DFT results

evGW0 from r²SCAN run on InGa3O6 (P-1) finished: lowest direct quasiparticle bandgap at the evGW₀ level = 4.66 eV; vs lab value: In0.5Ga1.5O3 (alloy, monoclinic beta-Ga2O3 type (dominant), C2/m): band gap = 4.55 eV (film)
r2SCAN run on MnFeAu2 (No. 139) finished: heat of formation = -0.07 eV/atom
HSE06 run on K4CaSi2S6 (No. 5) finished: volume per atom = 26.2 Å3/atom
r2SCAN run on Tb4MgNi(111) (No. 216), different cut, spin-unpolarized finished: γ_surf = 1.13 J/m^2
r²SCAN+rVV10 run on Hg3W8Se16 (No. 164) finished: volume per atom = 22.7 Å3/atom
PBEsol run on RbZr2OTe2 (No. 123) finished: total magnetic moment per atom = 0.00 μ_B/atom
r2SCAN run on V5B12(20-1) (No. 12) finished: γ_surf = 2.58 J/m^2
r2SCAN run on La4HfN5 (No. 166) finished: ρ_calc = 7.95 g/cm³, decomposition energy (negative if stable) = 75 meV atom⁻¹, energy of cohesion = 6.16 eV/atom, DOS(EF) = 0.19 per eV per atom
r2SCAN run on MgHfWN4 (No. 91) finished: volume per atom = 12.0 Å3/atom
r2SCAN run on AgIn5Hf2(BO3)8 (No. 176) finished: shear elastic modulus = 50 GPa, tensile modulus = 134 GPa
PBEsol run on Y17Zr20N40 (R3m) finished: ρ_calc = 6.33 g/cm³, decomposition energy (negative if stable) = 52 meV atom⁻¹, DOS(EF) = 0.15 per eV per atom
r2SCAN run on Y2Hf3 (Pbcm) finished: volume per atom = 27.0 Å3/atom
r2SCAN run on Zr3O (No. 12) finished: Wulff-shape surface energy Σγ_hkl A_hkl/ΣA_hkl = 1.54 J/m^2, dominant facet family's share of the equilibrium crystal shape (ECS) area = 34 %, particle flatness (Wulff model) = 1.26, elongation of the equilibrium crystal habit = 1, particle sphericity from the Wulff construction = 0.92, formation energy E_f of 5 nm NPs = -1.182 eV/atom
r2SCAN run on Hf2Ni2Sn (P42/mnm), (101) surface finished: r2SCAN-calculated energy of nondissociative adsorption of N2 = -1.18 eV
r²SCAN+D4 run on Al2ZrTe4 (No. 164) finished: ρ_calc = 5.10 g/cm³, decomposition energy (negative if stable) = 129 meV atom⁻¹, DOS(EF) = 0.20 per eV per atom
r2SCAN run on CdCN2 (cadmium cyanamide) (No. 166) finished: bulk elastic modulus = 99 GPa
r2SCAN run on Ti2TaNb2O7(PO4)3 (P2/c) finished: ρ_calc = 4.60 g/cm³, decomposition energy (negative if stable) = 39 meV atom⁻¹, energy of cohesion = 6.32 eV/atom
an optimally tuned hybrid (PBE-based, with a spin-orbit correction) run on AlTaO4 (aluminum tantalate) (No. 152) finished: theoretical energy difference ΔEg between the smallest direct and fundamental band gaps using the optimally tuned (OT) hybrid = 0.00 eV
r²SCAN+rVV10 run on ordered HgTe0.2S0.8 (No. 82) finished: heat of formation = -0.18 eV/atom
r²SCAN+rVV10 run on Ca3SbO (Pm-3m), (100) surface finished: γ_surf = 0.38 J/m^2
PBEsol run on K2HfSi3O9 (No. 176) finished: particle flatness (Wulff model) = 1
r²SCAN+U run on ZrMoO4 (No. 141) finished: volume per atom = 10.5 Å3/atom
r2SCAN run on W5Re24 (No. 217) finished: theoretical E_gap = 0.00 eV
HSE06 run on LaO(NO3) (lanthanum oxynitrate) (No. 54) finished: theoretical lowest direct bandgap = 4.76 eV, theoretical band gap with SOC = 4.75 eV